Tl3AgI5 (P-62c): theory against experiment

### Volume
| source | value | notes |
|---|---|---|
| r2SCAN+rVV10 | 34.66 Å³/atom | calculated |
| experiment | 35.44 Å³/atom | diffraction |